Computed values

compound  symmetry  case  theory  result  expt.
InSbSe3  Pnma  -  HISS  calculated minimum vertical band gap 1.908 eV  band gap 0.92 eV (optical measurement)
SrScSb  P4/nmm  (100) surface, 4.5 Å film  HSE  calculated minimum vertical band gap 0.334 eV  -
Sr2ScBiO6(11-20)  R-3  8.7 Å thin film  HSEsol  calculated minimum vertical band gap 2.726 eV  -
ZnWO4  -  (001) slab, thickness ≈ 8 Å, indexed as {101} in the underlying tetragonal cell  GW (G₀W₀@r2SCAN)  calculated minimum vertical band gap 4.510 eV  -
CaTaNO2  I4/mcm  (100) surface, 8.1 Å film  HSEsol  calculated minimum vertical band gap 2.796 eV  bulk CaTaNO2 (Pnma): optical gap 2.48 eV (powder, 298 K, approximate absorption onset, UV-Vis reflectance)
Al4P3As  P3m1  (11-20) surface, 5.8 Å film  GGA-PBEsol  calculated minimum vertical band gap 1.145 eV  -
In2PAs  Pmc21  (010) surface, 14.6 Å film  optB86b-vdW  calculated minimum vertical band gap 0.542 eV  -
Cs2MgSnTe4  I-42m  -  HSE  calculated minimum vertical band gap 2.295 eV  -
Sr2ZnPAs  Cmc21  (110) surface, 16.3 Å film  HSE  calculated minimum vertical band gap 1.282 eV  -
LiAlSe2(0 1 0)  Pna21  12.4 Å thin film  MGGAC  calculated minimum vertical band gap 3.977 eV  bulk LiAlSe2 (Pna21): band gap 3.6 eV (powder, optical band gap)
TiSnS4  P21/c  (010) surface, 9.2 Å film  HSE  calculated minimum vertical band gap 1.320 eV  -
NaAcPb2S4(1 0 0)  I4/mmm  14.8 Å thin film  HSE  calculated minimum vertical band gap 1.650 eV  -
BeCd2ZnS4  R3m  -  HSE03  calculated minimum vertical band gap 2.415 eV  -
Rb2ZrCl4Br2(1 0 1)  I4/m  17.9 Å thin film  HSE  calculated minimum vertical band gap 4.612 eV  bulk Rb2ZrCl4Br2 (alloy, Fm-3m): optical gap 3.78 eV (optical band gap)
ordered GaP0.2As0.8(1 0 0)  I-4m2  6.0 Å thin film  HSE  calculated minimum vertical band gap 1.430 eV  bulk GaP0.2As0.8 (alloy, F-43m): band gap 1.65 eV (300 K, direct, electroreflectance)
ordered Mg0.4Cd0.6S(1 0 0)  Imm2  8.1 Å thin film  HSE  calculated minimum vertical band gap 3.284 eV  -
HfSeTe  P-3m1  isolated sheet, layer count 2  r2SCAN+D3(BJ)  calculated minimum vertical band gap 0.975 eV  -
Ba2GaSnAs(1 0 0)  P21/m  22.6 Å thin film  HSE  calculated minimum vertical band gap 0.612 eV  -
HgZn2S3  R3m  (11-20) surface, 5.8 Å film  HSE  calculated minimum vertical band gap 2.938 eV  -
KCuCl2(11-20)  R-3m  9.7 Å thin film  PBEsol+D3(BJ)  calculated minimum vertical band gap 3.126 eV  -
Rb2ZrCl2I4  C2/m  (001) surface, 12.8 Å film  r²SCAN  calculated minimum vertical band gap 2.392 eV  -
Rb2AgPS4(1 0 0)  P-1  11.5 Å thin film  HSEsol  calculated minimum vertical band gap 3.434 eV  bulk Rb2AgPS4 (P-1): band gap 2.6 eV (298 K, diffuse reflectance)
Cd3O2Cl2(0 0 1)  P21/c  6.0 Å thin film  HSE  calculated minimum vertical band gap 3.069 eV  -
Sr2HfTe4  Pbam  -  r²SCAN  calculated minimum vertical band gap 0.736 eV  -
ordered Ga0.6Al0.4P0.6Sb0.4(1 0 0)  Imm2  4.0 Å thin film  HISS  calculated minimum vertical band gap 2.491 eV  -
CsYSnCl6  P312  -  HSE  calculated minimum vertical band gap 4.868 eV  -
CsLiSeO4  F-43m  -  TM  calculated minimum vertical band gap 4.420 eV  -
MgLuAlO4  R3m  -  HISS  calculated minimum vertical band gap 6.676 eV; direction-averaged hole mass m_h (harmonic mean) 1.805 m0  -
ZrMoSe4  Cm  -  HSE06+D3(BJ)  calculated minimum vertical band gap 0.625 eV  -
ordered Mg0.75Zn0.25O  Cm  -  HISS  calculated minimum vertical band gap 5.277 eV  -
Ag2GeS2Te  Imm2  (010) surface, 11.9 Å film  GGA-PBEsol  calculated minimum vertical band gap 0.164 eV  -
Ge6SnSe8  R-3  isolated sheet, layer count 2  r2SCAN+rVV10  calculated minimum vertical band gap 0.865 eV  -